Simulation summary

Compound, Symmetry, System, Theory, Remark, Result, experimental value
KNa4Ba, #187, "hafnium incorporated on the sodium sublattice (Hf_Na) (site 1 of 3), 12.5% Hf doping", PBEsol, -, density of states within about 0.4 eV of the Fermi level 0.969 states/eV per atom, -
PtTl2, #140, "neutral hydrogen in an interstitial position (H_i), periodic cell with 24 atoms", r²SCAN+SOC, -, density of states within about 0.4 eV of the Fermi level 0.402 states/eV per atom, -
ordered In0.5Ga0.5S0.5Se0.5, #160, "ultrathin sheet, 3L", PBE+D4, -, calculated band gap 0.9 eV, -
Pb2SnSe3, Immm, "(100) surface, 8.5 Å film", HSE06, -, calculated band gap 1.5 eV, "Pb2SnSe3 (alloy, Fm-3m): band gap 0.1 eV (film, doped, 2 K, infrared Landau-level magneto-spectroscopy)"
ordered AlTe0.5Se0.5, #160, "ultrathin sheet, 1L nanosheet", r²SCAN+rVV10, doubtful, ionization energy 5.4 eV, -
ordered Si0.5Ge2.5N4, #6, "carbon incorporated on the nitrogen sublattice (C_N) (site 1 of 8), substituted fraction x = 1/16", PBEsol, -, net spin moment of the cell 1 μB; largest spin moment on one atom 0.237 μB, -
ordered Hf0.4Zr0.6N, #12, "(100)-oriented surface, thickness t = 13.9 Å", r²SCAN+SOC, -, calculated band gap 0.0 eV, -
RbMgHBr2, #47, "neutral bromine monovacancy (V_Br), periodic cell with 30 atoms", HSE06@PBE, -, calculated widest gap near the Fermi level 3.319 eV; calculated gap between filled and empty levels 1.086 eV; net spin moment of the cell 1 μB; largest spin moment on one atom 0.025 μB, -
C54 TiSi2, -, "(001)-oriented surface, thickness t = 6.3 Å", PBEsol, -, density of states within about 0.2 eV of the Fermi level 0.849 states/eV per atom, -
ZrBr3, #193, -, r2SCAN, doubtful, density of states within about 0.4 eV of the Fermi level 0.229 states/eV per atom, -
Si2CN4, #41, "(100)-oriented surface, thickness t = 13.8 Å", PBE, -, calculated smallest direct gap 3.762 eV, -
Pb2ZrTiO6, Amm2, "(010) surface, 8.0 Å film", HSEsol, -, electron affinity 2.4 eV, -
ordered InP0.5As0.5, #166, -, PBEsol, -, lattice constant a 3.910 Å; lattice constant c 19.41 Å; density 6.504 g/cm³; mean distance to the nearest neighbour 2.755 Å; shortest distance between two atoms 2.733 Å, -
2H-AlN, -, "(11-20)-oriented surface, thickness t = 9.4 Å", PBE, -, calculated band gap 3.1 eV, "bulk AlN (2H, P63mc): band gap 6.2 eV (direct)"
Ga2AlPAs2, Cm, "(010) surface, 7.9 Å film", PBEsol, -, ionization energy 5.2 eV, -
CuPt-ordered InGaAs2, R3m, -, PET-OMat-S+D3(BJ) (machine-learned potential), -, volume 26 Å³ per atom, -